DFT results

Q: What does HSE give for Cs₃ScICl₅ (space group P2₁/m)?
A: The theoretical minimum direct band gap is 4.73 eV.

Q: What does r²SCAN give for Ca₂MnCoSi₂ (space group P-4m2) (spin-unpolarized)?
A: The volume is 18.6 Å³ per atom.

Task: estimate the VASP (PBEsol with hybrid band edges) result for SnSe with Na impurities at 10^18.7 cm⁻³, grown at 425 °C under conditions corresponding to 1 on a scale from anion-poor (0) to anion-rich (1).
Answer: common logarithm of the number of holes per cubic centimeter 18.88, acceptor ionization energy 0.00163 eV, log₁₀ of the charge carried by compensating defects in e per cm³ 13.14, log₁₀ solid solubility (cm⁻³) 19.86 and dopant chemical potential relative to saturation -0.312 eV

Task: estimate the r²SCAN result for Pt6Tl2P (space group I4/mmm).
Answer: crystal density 16.96 g/cm^3, E_compound − E_competing phases 49 meV atom⁻¹, E_coh 4.84 eV per atom and density of states at the Fermi level 0.38 per eV per atom

Q: What does our DFT code (r2SCAN) give for WS₂ with Ta impurities at 10^20 cm⁻³, grown at 900 °C under conditions corresponding to 0.6 on a scale from anion-poor (0) to anion-rich (1) (remark: an upper limit)?
A: The log₁₀ of the charge carried by compensating defects in e per cm³ is 12.

Experimentally, GeS (Pnma) has a smallest direct gap of 1.59 eV (single crystal, 295 K, photoreflectance).
Q: What does HSE give for GeS (space group P21/c)?
A: The theoretical minimum direct band gap is 1.73 eV.

Task: estimate the VASP (PBEsol with hybrid band edges) result for as-grown Ge:In (In concentration 10^20.11 cm⁻³, growth at 600 °C).
Answer: common logarithm of the number of holes per cubic centimeter 20.11

Task: estimate the r²SCAN result for SrLaAl6 (space group P-6m2).
Answer: crystal density 3.49 g/cm^3, E_compound − E_competing phases 52 meV atom⁻¹, E_coh 3.74 eV per atom and density of states at the Fermi level 0.44 per eV per atom

Q: What does r²SCAN give for BaSiN₂ (space group Cmce)?
A: The net spin moment is 0.00 μB per atom.

Task: estimate the HSE result for Mo₂SeCl₂ (space group Cmcm).
Answer: theoretical minimum direct band gap 1.55 eV

Task: estimate the r2SCAN+D4 result for ScOF (space group Pmmn).
Answer: net spin moment 0.00 μB per atom

Task: estimate the r²SCAN result for TaRhGe (space group Pnma).
Answer: volume 15.2 Å³ per atom

Experimentally, MgSiO3 (Pnma) has a formation enthalpy of -1457 kJ/mol (Mg-perovskite, 298 K).
Task: estimate the r²SCAN result for bridgmanite (MgSiO3) (space group Pnma).
Answer: ΔHf -2.87 eV per atom

Q: What does r2SCAN+rVV10 give for CsBeBN₂ (space group P1)?
A: The net spin moment is 0.00 μB per atom.

Task: estimate the r2SCAN+rVV10 result for the NiZrTe(001) surface (space group I4/mmm) (spin-unpolarized) (remark: perhaps lowered by a distortion).
Answer: surface energy per unit area 0.22 J m-2

Q: What does r²SCAN give for MgAlH5 (space group C2221)?
A: The ΔHf is -0.14 eV per atom.

Task: estimate the HSE (33% exact exchange) defect energies in mass action result for GaSb with Be impurities at 10^19.62 cm⁻³, grown at 400 °C under conditions corresponding to 0.45 on a scale from anion-poor (0) to anion-rich (1).
Answer: common logarithm of the number of holes per cubic centimeter 19.62 and dopant chemical potential relative to saturation 0.152 eV

Q: What does GGA-PBEsol give for mixed P/CN-terminated Si(111) (P:CN = 2:1) (remark: counted from the hydrogen-terminated face)?
A: The change in surface stress is 3.75 N/m.

Q: What does r²SCAN give for Co2Ni3Zn4 (space group P2/m)?
A: The largest local moment is 2.04 Bohr magnetons, the net magnetization is 0.00 T, the unsigned degree of spin polarisation at EF is 0.0 % and the E(lowest non-FM order) − E(FM) is -7 meV per magnetic atom.

Q: What does our DFT code (PBEsol) give for Si: silicon with 3 B added and 4 Si removed, in charge state −2, structure fad0c8?
A: The energy relative to the starting structure is -0.48 eV.

Q: What does r²SCAN give for rhombohedral NaAsF₆ (space group R-3)?
A: The ΔHf is -2.56 eV per atom.

Q: What does r²SCAN give for the (01-12) surface of Co3AlO6 (space group R3) (no spin)?
A: The surface energy per unit area is 1.87 J m-2.

Q: What does RPBE give for the HoZrN₂(10-14) surface (space group R-3m)?
A: The DFT-RPBE energy of side-by-side CH₄ dissociation products is 1.06 eV.

Q: What does VASP (PBEsol with hybrid band edges) give for GaP:C ([C] = 10^17 cm⁻³, growth temperature 900 °C, anion share 0)?
A: The common logarithm of the number of holes per cubic centimeter is 16.98, the acceptor ionization energy is 0.0392 eV, the log₁₀ of the charge carried by compensating defects in e per cm³ is 12.58, the log₁₀ solid solubility (cm⁻³) is 16.01 and the dopant chemical potential relative to saturation is 0.393 eV.